DFT results

PBE run on InGaAs2 in Cm, +2.4% uniaxial strain along [010] (remark: doubtful: the gap is so narrow that the bands may be crossed or inverted) finished: calculated band gap = 0.1 eV [expt.: Ga0.5In0.5As (alloy, F-43m): band gap = 0.72 eV (polycrystal, 300 K, direct, n = 5e16 to 2.5e18 cm-3, photoconductivity)]
PET-OMAD-S (machine-learned potential) run on GeSi2N4 in P21/m finished: volume = 11 Å³ per atom
MACE-MPA-0 (machine-learned potential) run on TaNbCo4 in R-3m finished: energy of formation = -0.2 eV per atom
PBE run on B2NP in R3m, +2% (0001) biaxial strain finished: energy relative to the unstrained cell = 10.59 meV/atom, mean in-plane stress, positive in tension = 9.354 GPa
PET-MAD-S 1.6 (machine-learned potential) run on Zn2SSe in P-4m2 (remark: without LO-TO splitting) finished: top optical phonon = 283 cm⁻¹
PBEsol run on Al4PSb3 in Pmm2, +1% biaxial strain in the (001) plane finished: longest distance from Sb to its first shell of neighbours = 2.707 Å, strain normal to the (001) plane = -1.044 %
r2SCAN+SOC run on WGeSi in I4mm, at 12 GPa finished: calculated band gap = 0.0 eV
LDA run on ZrNbO4 in P-4m2 finished: density of states within about 0.2 eV of the Fermi level = 0.606 states/eV per atom
RPBE run on Ag3CdNiSe4 in P-43m, AFM stacking of FM (001) layers finished: density of states within about 0.4 eV of the Fermi level = 0.780 states/eV per atom, largest spin moment on one atom = 0.939 μB
PBEsol run on MnSiSb2 in P3m1, (0001) biaxial strain, ε∥ = +3%, ε⊥ = 0 finished: density of states within about 0.2 eV of the Fermi level = 0.480 states/eV per atom, mean Fermi velocity = 4.247 10⁵ m/s, spin polarisation near the Fermi level = -32.67 %, largest spin moment on one atom = 3.474 μB
LDA run on 4H-SnS2 finished: elastic constant C33 = 36.16 GPa, elastic constant C44 = 14.00 GPa
r2SCAN run on ThVB4 in Cmmm finished: lattice constant a = 7.462 Å, lattice constant b = 9.594 Å, lattice constant c = 3.672 Å, density = 8.243 g/cm³, mean distance to the nearest neighbour = 2.028 Å
r2SCAN run on BN in P-6m2, +4.5% (0001) biaxial strain (remark: doubtful) finished: hole mass (harmonic mean over directions) = 1.019 m_e
GLLB-SC run on CuPt-ordered Ga2PAs finished: mean electron mass = 0.08 electron masses
LDA run on ZnSiN2 in R3m, on the lattice of ZnGeN2 finished: lowest optical phonon at the zone centre (negative if imaginary) = 172.9 cm⁻¹
PBEsol run on rutile SnO2 in P42/mnm, -2% uniaxial strain along [100] finished: lattice constant c = 3.224 Å, density = 6.865 g/cm³, mean distance to the nearest neighbour = 2.061 Å, shortest distance from O to its first shell of neighbours = 2.061 Å, longest distance from O to its first shell of neighbours = 2.073 Å, mean transverse strain = 0.757 % [expt.: unstrained SnO2 (cassiterite, P42/mnm): density = 6.992 g/cm³ (299 K, X-ray diffraction); unstrained SnO2 (tetragonal, P42/mnm): a = 4.738, c = 3.187 Å]
r2SCAN run on InScO3 in P3m1, -2.4% (11-20) biaxial strain finished: strain normal to the (11-20) plane = 2.460 %
PBEsol run on In4P2AsSb in Cm finished: energy of formation = -0.1 eV per atom
PET-OMAD-S (machine-learned potential) run on In3GaSbAs3 in Pm finished: energy of formation = -0.2 eV per atom
PBE run on CoCu2In in P2/m, keeping the CoCu2Al lattice finished: calculated band gap = 0.0 eV
PET-OMat-S (machine-learned potential) run on K2CrAgBr6 in Fm-3m finished: shear modulus (Hill average) = 8.84 GPa, Young's modulus (Hill average) = 23.71 GPa, elastic constant C11 = 39.79 GPa, elastic constant C12 = 17.38 GPa, elastic constant C44 = 7.54 GPa, Poisson's ratio (Hill average) = 0.341
PBEsol run on TiFe in Pm-3m, +3.6% biaxial strain in the (001) plane (remark: without LO-TO splitting) finished: top optical phonon = 221 cm⁻¹
PBEsol run on V3Sb2Se3 in P-62m, +1.2% strain applied along the [0001] axis finished: net moment = 0.4 μB per atom
PBE run on Ru2RhAgAl4 in R-3m finished: density = 7.701 g/cm³, mean distance to the nearest neighbour = 2.575 Å, lattice constant a = 4.298 Å, lattice constant c = 21.06 Å, mean distance from the Rh site to its 8 nearest neighbours = 2.584 Å
Stillinger-Weber (force field) run on wurtzite CdS in P63mc finished: volume = 25 Å³ per atom [expt.: volume = 25.12 Å³/atom (diffraction)]
MACE-MPA-0 (machine-learned potential) run on AlSb in Pa-3 finished: bulk modulus = 49 GPa [expt.: AlSb (sphalerite, F-43m): bulk modulus = 59.3 GPa (300 K, from elastic constants, ultrasonic wave propagation)]
r2SCAN run on Cd5ZnS6 in C2/m finished: mean distance from the S site to its first shell of neighbours = 2.684 Å
LDA run on 1T-TaS2 finished: density of states within about 0.2 eV of the Fermi level = 0.448 states/eV per atom, mean Fermi velocity = 5.807 10⁵ m/s
WC run on CoNi2Al3 in P4/mmm, (001) biaxial strain, ε∥ = +2%, ε⊥ = 0 finished: net moment = 0.1 μB per atom
optB88-vdW run on Ge4S3Se5 in C2, +2% biaxial strain in the (001) plane finished: hole mass (harmonic mean over directions) = 1.803 m_e, energy relative to the unstrained cell = 3.948 meV/atom, mean in-plane stress, positive in tension = 1.134 GPa
PET-OMat-S (machine-learned potential) run on SrCd3O4 in Pm-3m, keeping the SrEu3O4 lattice finished: shear modulus (Hill average) = 29.26 GPa, Young's modulus (Hill average) = 74.74 GPa, elastic constant C11 = 74.35 GPa, elastic constant C12 = 46.67 GPa, elastic constant C44 = 48.03 GPa, Poisson's ratio (Hill average) = 0.277
LDA run on Nb8C3N5 in Amm2 finished: calculated band gap = 0.0 eV